Formula & Space group & System & Functional & Remark & Result & measured \\
\hline
rhombohedral germanium selenide & - & - & r2SCAN+D4 & - & energy of formation -0.2 eV/atom & GeSe (Pnma): formation enthalpy = -50.3 kJ/mol (298.15 K) \\
Ga2Al4Sb3As3 & C2 & - & DFT-HSE06 & - & calculated least direct gap 1.61 eV & - \\
iron antimonate & Cmmm & start: r²SCAN & spin-polarised G0W0 from r2SCAN & - & margin from the conduction edge up to the lowest empty d level by G0W0 from r2SCAN 0.00 eV & - \\
Al6TeO12 & P-31c & - & DFT-HSE06 & - & net moment 0.0 μB/atom & - \\
manganese bismuth telluride & R3̄m & - & DFT-HSE06 & - & calculated band gap 1.1 eV & band gap = 0.17 eV (single crystal, 30 K, infrared interband onset) \\
Co₃AlO₆ & R3̄ & - & DFT-r2SCAN & - & bulk modulus 272 GPa & - \\
Ba₂SrFeMo₂O₉ & P4mm & - & DFT-r2SCAN & - & energy of formation -2.6 eV/atom & - \\
Al₂TeS₄ & I4/m & temperature: 300 & Boltzmann equation in the hybrid HSE06+D3 & - & mean lattice thermal conductivity at 300 K by the Boltzmann equation in HSE06 7.15 W/(m K); lattice thermal conductivity in its worst direction at 300 K by the Boltzmann equation in HSE06 6.19 W/(m K); ratio of the best direction's lattice thermal conductivity to the worst's at 300 K by the Boltzmann equation in HSE06 1.46; mean width of the phonons, as a share of their frequency, at 300 K by the Boltzmann equation in HSE06 1.63 %; share of the lattice thermal conductivity that is tunnelling between modes at 300 K by the Boltzmann equation in HSE06 1.83 % & - \\
Cu₇Be₆(110) slab & P4/m & - & DFT-r2SCAN & - & surface energy 2.1 J/m2 & - \\
Sr₄Sn₂Se₉ & Pbam & - & DFT-HSE06 & - & calculated least direct gap 1.58 eV; calculated band gap with spin-orbit coupling 1.54 eV & - \\
FeSi₃ & P2₁/m & - & DFT-r2SCAN & - & density 4.27 g/cm³; energy above competing phases 127 meV/atom; cohesive energy 4.75 eV/atom; states at Fermi level 0.13 per eV per atom & - \\
NaSb₃Te₂ & P3̄m1 & - & DFT-r2SCAN & - & bulk modulus 37 GPa & - \\
FeAlN2 & P-4m2 & (101) surface & DFT-r2SCAN & may be polar & surface energy 2.2 J/m2 & - \\
Zr₂Nb₃MoB₁₂(0001) slab & P6/mmm & - & DFT-r2SCAN & - & surface energy 2.4 J/m2 & - \\
BeCl2 & Cmce & - & HSE06+D3 & - & volume 17 Å³/atom & BeCl2 (Ibam): volume = 22.58 Å³/atom (diffraction) \\
Ti₅Ge₃ & I4/mcm & - & DFT-r2SCAN & - & shear modulus 82 GPa; Young's modulus 206 GPa & - \\
Bi₂Sb & Imma & - & r2SCAN+rVV10 & - & plasma frequency along a 1.69 eV; plasma frequency along b 4.14 eV; plasma frequency along c 1.54 eV; highest plasma frequency of any direction 4.14 eV & - \\
LaO(O₂) & Pmmn & - & DFT-HSE06 & - & calculated least direct gap 0.53 eV & - \\
GeSiAs₂ & P3m1 & - & DFT-HSE06 & - & calculated band gap 0.7 eV & - \\
MgBe₄TeSe₄ & I4̄ & bands: hse06, direction: fastest, kelvin: 300, field: 100, length: 50 & ensemble Monte Carlo (on r2SCAN's valleys corrected by HSE06) & - & maximum drift velocity of electrons 1.58 10⁷ cm/s; field at which electrons reach 90% of their maximum velocity 120 kV/cm; fall of the electrons' velocity between the field of its maximum and twice that field 14 %; drift velocity of electrons at 100 kV/cm 1.36 10⁷ cm/s; mean energy of electrons at 100 kV/cm 0.091 eV; mean velocity of electrons over their first 50 nm at 100 kV/cm 1.28 10⁷ cm/s & - \\
TiPoO₄ & C2/c & - & r2SCANh & - & volume 12 Å³/atom & - \\
CaTmS₂ & Fd3̄m & - & DFT-r2SCAN & - & volume 21 Å³/atom & - \\
Lu4C3 & I-43d & temperature: 300 & Boltzmann equation in r2SCAN+rVV10 & - & mean lattice thermal conductivity at 300 K by the Boltzmann equation in r2SCAN 6.31 W/(m K); lattice thermal conductivity in its worst direction at 300 K by the Boltzmann equation in r2SCAN 6.31 W/(m K); ratio of the best direction's lattice thermal conductivity to the worst's at 300 K by the Boltzmann equation in r2SCAN 1.00; mean width of the phonons, as a share of their frequency, at 300 K by the Boltzmann equation in r2SCAN 1.22 %; share of the lattice thermal conductivity that is tunnelling between modes at 300 K by the Boltzmann equation in r2SCAN 7.25 % & - \\
lead metasilicate & Pm3̄m & - & r2SCANh & - & net moment 0.0 μB/atom & - \\